| crystal | symmetry | system | method | remark | result | observed |
|---|---|---|---|---|---|---|
| Na3Al3Ga2N6 | P-6 | - | SevenNet-l3i5 (machine-learned potential) | - | formation energy from the elements -0.19 eV/atom | - |
| PbSe | P6_3mc | - | r2SCAN+rVV10 | - | theoretical smallest direct gap 0.198 eV | PbSe (rocksalt, Fm-3m): smallest direct gap = 0.29 eV (300 K, direct) |
| Hf2MnAu9 | P4/mmm | at the lattice parameters of Nb2MnAu9 | DFT-r2SCAN | - | total magnetic moment per atom 0.41 Bohr magnetons per atom | - |
| NiCd3 | Pm-3m | - | PET-OMat-S (machine-learned potential) | - | longitudinal sound velocity vl (polycrystalline) 3.515 km s⁻¹; transverse elastic wave velocity in the polycrystal 1.311 km s⁻¹; Debye temperature derived from elastic moduli 168.4 K | - |
| Ta4MoRuC2N4 | Cm | +0.5% biaxial strain in the (001) plane | DFT-PBEsol | - | electronic density of states near the Fermi level (within about 0.4 eV) 0.436 states/eV per atom; E_strained − E_unstrained 0.745 meV/atom; direction-averaged in-plane stress σip (positive for tension) 2.317 GPa | - |
| V5WFe4 | P4/mmm | - | PET-OMat-S (machine-learned potential) | - | elastic stiffness constant C44 69.78 GPa; ν (Hill average) 0.346; longitudinal sound velocity vl (polycrystalline) 5.782 km s⁻¹; transverse elastic wave velocity in the polycrystal 2.805 km s⁻¹; Debye temperature derived from elastic moduli 404.0 K | - |
| Sr2NiAuAl4 | Amm2 | -2% (001) biaxial strain | DFT-r2SCAN | doubtful | E_strained − E_unstrained 8.598 meV/atom | - |
| MoNi3 | P63/mmc | - | PET-OMat-S (machine-learned potential) | - | V/N 11.8 Å3/atom | MoNi3 (Pmmn): volume = 11.90 Å³/atom (diffraction) |
| C5H5Br3GaN | P21/c | - | rVV10 | - | modulus of rigidity (Hill average) 3.97 GPa; isotropic Young's modulus in the Voigt–Reuss–Hill (VRH) scheme 10.59 GPa; ν (Hill average) 0.336 | - |
| Bi3InS6 | R-3m | ordered, space group R-3m, 0% unlike pairs | rev-vdW-DF2 | - | V/N 25.1 Å3/atom | - |
| CoC6N6H3 | P-31m | - | DFT-HSE06 | - | cell length a 6.510 Å; unit-cell edge length c 5.531 Å; crystallographic density Dx 1.784 g/cm³; average nearest-neighbor distance 1.216 Å | a = 6.43, c = 5.7 Å (trigonal) |
| ordered Hg0.25Cd0.75Se0.75Te0.25 | P3m1 | - | DFT-HSE06 | - | theoretical VBM–CBM gap 0.47 eV | - |
| SbAl4N2As3 | I-4m2 | - | MS-PBEl | - | formation energy from the elements -0.34 eV/atom | - |
| Sr2SnSb2 | Cmc2_1 | - | MACE-MPA-0 (machine-learned potential) | - | formation energy from the elements -0.75 eV/atom | - |
| LiLa2NbO6 | P21/c | -0.5% uniaxial strain along [001] | PET-MAD-S 1.6+D3(BJ) (machine-learned potential) | - | E_strained − E_unstrained 0.155 meV/atom; uniaxial stress (+ tensile, − compressive) -0.781 GPa | - |
| K4ThO4 | C2/m | - | DFT-HSE06 | - | cell length a 12.92 Å; lattice constant b 3.751 Å; unit-cell edge length c 9.106 Å; crystallographic density Dx 3.965 g/cm³; average nearest-neighbor distance 2.461 Å; β (conventional cell) 120.8 degrees | - |
| Sr2NiO2ClI | I4mm | - | OFR2 | - | total magnetic moment per atom 0.16 Bohr magnetons per atom | - |
| Zr4GaSiC2 | P-6m2 | - | SG4 | - | electronic density of states near the Fermi level (within about 0.2 eV) 0.344 states/eV per atom | - |
| BaZn2Si | Pmmn | - | DFT-PBEsol | - | bulk elastic modulus 53 GPa | - |
| ordered CrTeBr0.5I0.5 | Pmm2 | spin-paired calculation | DFT (LDA) | - | theoretical VBM–CBM gap 0.00 eV | - |
| LiInO2 | R-3m | - | DFT-HSE06 | - | theoretical smallest direct gap 3.406 eV | - |
| La3Cu2Li4 | C2/m | - | DFT-r2SCAN | - | electronic density of states near the Fermi level (within about 0.2 eV) 0.723 states/eV per atom | - |
| YSi2 | C2/m | - | DFT-r2SCAN | - | shortest interatomic distance involving Y 2.944 Å | - |
| MnFe3Si4 | R3 | -0.8% (0001) biaxial strain | DFT-PBEsol | - | theoretical VBM–CBM gap 0.00 eV | - |